DFT results

Calculations on SrO [P6_3/mmc] with DFT-HSE06 yield an E_form of -2.67 eV/atom. As measured, SrO (Fm-3m) has a formation enthalpy of -589.1 kJ/mol (298 K).
With HSE06+D3, we obtain for MgGa2S4 [R-3m] an E_form of -1.08 eV/atom.
With r²SCAN+rVV10, we obtain for BaPd [Fm-3m] an E_form of -0.42 eV/atom.
Calculations on CH3NH3TlGe2Cl6 [P1] with r²SCAN+rVV10 yield an E_form of -0.75 eV/atom.
Calculations on Sc2Hf3Ir3Cu2Sn2Sb3 [Imm2] with DFT-r2SCAN yield an E_form of -0.85 eV/atom.
With r²SCAN+rVV10, we obtain for Sr2N [R-3m] an E_form of -0.72 eV/atom.
With DFT-r2SCAN, we obtain for Co2Ni8OsPt9 [I4/m] an E_form of -0.07 eV/atom.
Calculations on ordered Mg0.75Zn0.25O [P4/mmm] with DFT-r2SCAN yield an E_form of -2.62 eV/atom.
With DFT-r2SCAN, we obtain for Ca4MgTe2Se3 [Imm2] an E_form of -1.95 eV/atom.
With DFT-r2SCAN, we obtain for Sc3Hf2In3 [P63/mcm] an E_form of -0.34 eV/atom.
With DFT-HSE06, we obtain for TiGeBAsO8 [P3_1] an E_form of -2.04 eV/atom.
Calculations on Cu3AsS4 [Pmn2_1] with DFT-HSE06 yield an E_form of -0.30 eV/atom. Measurements on it find a formation enthalpy of -172.2 kJ/mol (powder, 298 K, EMF).
With DFT-r2SCAN, we obtain for ZrIr2Pd2 [Cmmm] an E_form of -0.66 eV/atom.
With DFT-r2SCAN, we obtain for TiNiPd2 [P4/mmm] an E_form of -0.54 eV/atom.
Calculations on BaTiN2 [Cmce] with r²SCAN+rVV10 yield an E_form of -1.56 eV/atom.
Calculations on KLa2AlSe5 [I4/mcm] with r²SCANh yield an E_form of -1.91 eV/atom.